GGA-PBEsol run on A15 Zr3Sn (Pm-3n) finished: formation energy = -0.43 eV per atom
GGA-PBE run on Cd4ZnTe5 (Imm2, orthorhombic), -3% equibiaxial strain in (001) finished: hole mass (harmonic mean over directions) = 0.143 m_e, energy relative to the unstrained cell = 8.574 meV/atom, mean in-plane stress, positive in tension = -1.349 GPa
GGA-PBEsol run on cubic perovskite KSnI3 (Pm-3m) (remark: doubtful: the k-mesh, or the interpolation on it, may be too coarse) finished: lowest optical phonon at the zone centre (negative if imaginary) = -56.95 cm⁻¹
PBE+D4 run on Al3PNSb (Imm2) finished: volume = 18.5 Å³ per atom
GGA-PBEsol run on ZnTlGaO4 (R3m, rhombohedral), 4.5 GPa finished: mean electron effective mass = 0.14 electron masses
GGA-PBE run on Ru4Co (R-3m, rhombohedral), +2.4% equibiaxial strain in (0001) finished: lattice constant a = 2.738 Å, lattice constant c = 31.99 Å, density = 11.11 g/cm³, mean distance to the nearest neighbour = 2.635 Å, shortest distance from Ru to its first shell of neighbours = 2.605 Å, longest distance from Ru to its first shell of neighbours = 2.738 Å
rVV10 run on CoNi (R-3m, rhombohedral) finished: net magnetic moment = 1.15 μB per atom [experiment: Co0.5Ni0.5 (alloy, fcc, Fm-3m): saturation moment per atom 1.173 μB (298 K)]
r2SCAN+rVV10 run on Ag2Te (I4/mmm) finished: energy relative to the P21/c structure = 63.41 meV/atom
TPSS run on Mg3Zn5SSe7 (Pm, monoclinic), +3% equibiaxial strain in (010) finished: mean electron effective mass = 0.14 electron masses
GGA-PBE run on HfTiO4 (P21/m, monoclinic), in the HfZrO4 lattice finished: hole mass (harmonic mean over directions) = 1.491 m_e
GFN1-xTB (tight binding) run on Mo3WS8 (Imm2, orthorhombic), +1.5% strain applied along the [100] axis (remark: doubtful: it relaxed to a cell whose proportions differ from the given one's by over 8%) finished: mean electron effective mass = 0.81 electron masses
LDA run on Mn9PtNi2 (P4/mmm, tetragonal) (remark: not the ground state; doubtful: it includes the strain energy of another functional's geometry) finished: formation energy = -0.03 eV per atom
PBE+D3(BJ) run on TiPtSe4 (P2/m, monoclinic) (remark: doubtful) finished: density of states within about 0.2 eV of the Fermi level = 0.273 states/eV per atom
GGA-PBEsol run on PbHfO2S (P4/mmm, tetragonal) finished: formation energy = -2.00 eV per atom
GGA-PBEsol run on BaSr3F8 (R-3m, rhombohedral) (remark: doubtful) finished: hole mass (harmonic mean over directions) = 2.857 m_e
rSCAN run on Li2MnO2 (Immm, orthorhombic) (remark: not the ground state; doubtful: the gap is so narrow that the bands may be crossed or inverted) finished: calculated band gap = 0.02 eV
GGA-PBE run on willemite-II Si3N4 (I-43d), -1.5% biaxial strain in the (111) plane finished: volume = 9.5 Å³ per atom [experiment: unstrained Si3N4 (P63/m): volume 10.40 Å³/atom (295 K, diffraction)]
SevenNet-0+D3(BJ) (machine-learned potential) run on NaTa3O8 (Pmmn, orthorhombic), -1.2% strain applied along the [010] axis finished: volume = 14.2 Å³ per atom [experiment: unstrained NaTa3O8 (Ibam): volume 11.05 Å³/atom (diffraction)]
GFN1-xTB (tight binding) run on TaNbW2S8 (Pmm2, orthorhombic) finished: volume = 16.6 Å³ per atom
r2SCAN+rVV10 run on Sr2ZrTiO6 (I4/m, tetragonal), 2 GPa finished: volume = 12.7 Å³ per atom
GGA-PBE run on Ti4CrFe2Ir (R3m) finished: density of states within about 0.2 eV of the Fermi level = 0.607 states/eV per atom, spin polarisation near the Fermi level = -32.06 %, largest spin moment on one atom = 0.368 μB
r²SCAN run on ellisite (Tl3AsS3) (R3m) finished: lattice constant a = 9.705 Å, lattice constant c = 7.114 Å, density = 6.733 g/cm³, mean distance to the nearest neighbour = 2.596 Å, shortest distance from S to its first shell of neighbours = 2.259 Å, longest distance from S to its first shell of neighbours = 2.259 Å [experiment: a = 9.57, c = 6.991 Å (diffraction), density 7.18 g/cm³ (ellisite, calculated from X-ray cell)]
r²SCAN run on SiSn (P3m1, trigonal) finished: bulk modulus = 63 GPa
GGA-PBEsol run on Cd3Zn2S3Se2 (Cm, monoclinic), +3.38% [001]/[010] shear strain finished: calculated band gap = 0.93 eV
LDA run on Al3P2As (P3m1, trigonal), -0.75% strain applied along the [0001] axis finished: lowest optical phonon at the zone centre (negative if imaginary) = 77.43 cm⁻¹
r²SCAN run on Ga5P4As (R3m, rhombohedral) (remark: doubtful: it includes the strain energy of another functional's geometry) finished: formation energy = -0.50 eV per atom
GGA-PBEsol run on WMoO6 (Pmm2) (remark: doubtful: it includes the strain energy of another functional's geometry) finished: formation energy = -2.09 eV per atom
GGA-PBE run on HfNbSe4 (P-4m2) finished: formation energy = -0.71 eV per atom
r²SCAN run on ScNiP (F-43m, cubic) finished: density = 4.943 g/cm³, mean distance to the nearest neighbour = 2.449 Å, lattice constant a = 5.656 Å, mean distance from the P site to its 4 nearest neighbours = 2.449 Å
r2SCAN+rVV10 run on InCuNiSn (F-43m, cubic), in the AuCuNiSn lattice finished: density of states within about 0.2 eV of the Fermi level = 0.452 states/eV per atom, mean Fermi velocity = 7.363 10⁵ m/s, largest spin moment on one atom = 0.000 μB
HSE06 run on AgCl (P63mc, hexagonal) finished: calculated band gap = 2.78 eV [experiment: AgCl (Fm-3m): band gap 3.25 eV]
PET-MAD-S 1.6 (machine-learned potential) run on Mo6AgS8 Chevrel phase, -0.75% strain applied along the [1-100] axis finished: volume = 18.6 Å³ per atom